First-principles data

| Crystal | Space group | System | Theory | Remark | Highest-frequency Γ mode without LO–TO splitting [1/cm] | lab value |
|---|---|---|---|---|---|---|
| ZnPb3O4 | P4mm | -0.5% uniaxial strain along [100] | PBE+D3(BJ) | without LO-TO splitting | 483 | - |
| isoferroplatinum (FePt3) | - | - | PBEsol | not the ground state; without LO-TO splitting | 194 | - |
| NaMgF3 | Pnma | +2.25% biaxial strain in the (001) plane | PBEsol | without LO-TO splitting | 469 | - |
| Sn2SSe | Pmm2 | - | PET-OMat-S (machine-learned potential) | without LO-TO splitting | 137 | - |
| InS | R3m | - | PBE+D3(BJ) | without LO-TO splitting | 288 | InS (Pnnm): highest zone-centre phonon = 317.6 cm⁻¹ (single crystal, 300 K, Raman scattering) |
| AsI3 | R-3 | at 4 GPa | SevenNet-0+D3(BJ) (machine-learned potential) | without LO-TO splitting | 188 | AsI3 (R-3) at ambient pressure: highest zone-centre phonon = 216 cm⁻¹ (solid-state vibrational spectra) |
| Cd7MgS6Se2 | P3m1 | - | PET-MAD-S 1.6 (machine-learned potential) | without LO-TO splitting | 369 | - |
| TiHfN2 | P4/mmm | +2% biaxial strain in the (001) plane | PBE | without LO-TO splitting | 557 | - |
| Al2In4P3As3 | Pmm2 | - | PBEsol | without LO-TO splitting | 392 | - |
| hcp copper | - | +2% biaxial strain in the (11-20) plane | MEAM (force field) | without LO-TO splitting | 196 | - |
| MoAsBr | R3m | - | PET-MAD-S 1.6+D3(BJ) (machine-learned potential) | without LO-TO splitting | 316 | - |
| Ni5Pt4Fe3 | Amm2 | - | EAM (force field) | without LO-TO splitting | 272 | - |
| Al2PdAg | Fm-3m | - | revPBE | without LO-TO splitting | 239 | - |
| Bi2Te3 | - | sheet | PBEsol+D3(BJ) | without LO-TO splitting | 155 | - |
| B2AsSb | P3m1 | -0.8% biaxial strain in the (0001) plane | PW91 | without LO-TO splitting | 653 | - |
| half-Heusler yttrium palladium bismuthide | - | - | PET-OMat-S (machine-learned potential) | without LO-TO splitting | 151 | - |